crystal; symmetry; system; theory; remark; mean atomic volume [Å³ per atom]; measured
Cl5 La2 Na2 Sb1; I4/mmm; under an applied pressure of 1 GPa; rev-vdW-DF2; -; 32; -
RbCr5S8; C2/m; +0.5% biaxial strain in the (001) plane; DFT-r2SCAN; -; 19; unstrained RbCr5S8 (C2/m): volume = 18.40 Å³/atom (diffraction)
P (phosphorus); R3̄m; input structure in space group C2/m; r²SCAN+D3(BJ); -; 18; P (Cmce): volume = 19.03 Å³/atom (293 K, diffraction)
Nb2Co7; C2/m; -; DFT-PBEsol; -; 12; -
Co2 Zr1; Fd3̄m; -; OFR2; -; 13; volume = 13.89 Å³/atom (diffraction)
A15 Nb₃Au; -; -0.75% [001] uniaxial strain; DFT-r2SCAN; -; 18; unstrained Nb3Au (Pm-3n): volume = 17.73 Å³/atom (diffraction)
ordered HgS₀.₂₅Se₀.₂₅Te₀.₅; Fmm2; -; Stillinger-Weber (force field); -; 30; -
Al2 As3 B3 Sb2; Imm2; -; DFT-r2SCAN; -; 19; -
Al1 Cd1 P1 S1; R3m; -; DFT-PBEsol; -; 22; -
Co (cobalt); I4/mmm; -; optB88-vdW; -; 11; Co (Fm-3m): volume = 11.13 Å³/atom (diffraction)
Ba3 O9 Ti2 Zr1; Pmm2; -; PET-OMat-S+D3(BJ) (machine-learned potential); -; 14; -
Al2 C1 Ir1 Ni4 Ru1; P4/mmm; +1.2% [110] uniaxial strain; DFT-PBEsol; -; 12; -
Al1 La3 Ru1; Fmmm; -; PET-OMat-S (machine-learned potential); -; 27; -
Ta2TiSiC4; P3m1; -; DFT-r2SCAN; -; 13; -
RuCo2NiAl2; P3m1; at 2.5 GPa; CHGNet 0.3.0 (machine-learned potential); -; 12; -
Au1 P2 Pb4; C2/m; -; DFT-r2SCAN; -; 28; -
ordered CuSn₀.₅Si₀.₅P₂; I4̄; -; DFT-r2SCAN; -; 19; -
Cs1 H4 Rb1 Sr1; Cmcm; -; SCAN+rVV10; -; 25; -
MgCdZn2O4; R3m; +1% uniaxial strain along [0001]; DFT-r2SCAN; -; 13; -
Co4 Cu1 Ta1; F4̄3m; -; DFT-PBEsol; -; 11; -
Cu1 Hf2 Pd1 Ti2; Cmmm; biaxial ε_∥ = -3.6%, (001) plane; CHGNet 0.3.0 (machine-learned potential); doubtful: it relaxed to a cell whose proportions differ from the given one's by over 8%; 17; -
Co5 Ga6 V1; Immm; biaxial ε_∥ = +1%, (010) plane; SevenNet-l3i5 (machine-learned potential); -; 12; -
Al8 Cu3 Ni1 Ru4; Amm2; -; DFT-r2SCAN; -; 13; -
ordered ScCu₂Si₀.₅Ge₀.₅C; Amm2; -; DFT-HSE06; -; 13; -
Cl6 Mg2 Pb1; P3̄1m; -; DFT-PBEsol; -; 25; -
Mo3 Ta4; C2/m; -; EAM (force field); -; 17; -
Cu4 Pb1 S4 Se2 Si1; Cm; -; DFT-PBEsol; -; 20; -
CSi4; Imm2; -; DFT-r2SCAN; -; 16; -
Pb3MgSe4; I4/mmm; -; MACE-MPA-0 (machine-learned potential); -; 28; -
O8 Sr3 Ta2; R3̄m; +1% [11̄00] uniaxial strain; DFT-r2SCAN; -; 16; -
O8 Sb1 Ti3 Zn2; R3̄m; biaxial ε_∥ = +1%, (101̄0) plane; MACE-MPA-0 (machine-learned potential); -; 12; -
ordered Hg₀.₂Mg₀.₈S; I4̄; -; optB88-vdW; -; 24; -